First-principles data

Crystal  Space group  Case  Method  Result  expt.
LaPt2Ge2  P4/nmm  (100) surface  learned potential, on a structure that it relaxed and DFT didn't  adsorption energy of C by a learned potential, which relaxed the structure 2.79 eV; adsorption energy of CH3 by a learned potential, which relaxed the structure 0.49 eV; adsorption energy of C less that of CH3 by a learned potential, which relaxed the structure 2.30 eV  -
Lu5Pd4  I4/mmm  -  DFT (r2SCAN)  density 11.32 g/cm³; energy above competing phases 32 meV/atom; cohesive energy 5.05 eV/atom; states at Fermi level 0.66 per eV per atom  -
TlHf2ZrS6  P-62m  -  a learned potential, on slabs that it relaxed and DFT didn't  mean surface energy of the equilibrium shape, from slabs that a learned potential relaxed and DFT didn't 0.27 J/m²; share of the equilibrium shape on its main form of face, from slabs that a learned potential relaxed and DFT didn't 75 %; flatness of the equilibrium shape, from slabs that a learned potential relaxed and DFT didn't 5.8; elongation of the equilibrium shape, from slabs that a learned potential relaxed and DFT didn't 1; sphericity of the equilibrium shape, from slabs that a learned potential relaxed and DFT didn't 0.58  -
Si2O(PO4)2  R-3m  -  DD-r²SCANH  calculated band gap 9.52 eV  -
cubic BaHg  Pm-3m  -  DFT-PBE  magnetic moment 0.00 μB/atom  -
knock-on displacement of aluminum in silicon  -  -  DFT-PBEsol  energy of the Frenkel pair 4.77 eV; pair's relaxation volume -21.7 Å³  -
M'-lutetium tantalate  P2/c  -  DFT (r2SCAN)  static dielectric constant 18.1  static permittivity 16.2 (M'-type fergusonite, P2/a, ceramic, 300 K, infrared reflectivity fit)
La2GeI2  R-3m  -  optB86b-vdW  magnetic moment 0.00 μB/atom  -
tetragonal TbZrSb  I4/mmm  -  r²SCAN+rVV10  formation energy -0.96 eV/atom  -
CaRhGe  Pnma  -  DFT (r2SCAN)  magnetic moment 0.00 μB/atom  -
orthorhombic HoOsSi  Pnma  -  DFT (r2SCAN)  formation energy -0.77 eV/atom  -
monoclinic TaNbO5  Cm  -  hybrid DFT (HSE06)  calculated least direct gap 4.48 eV  -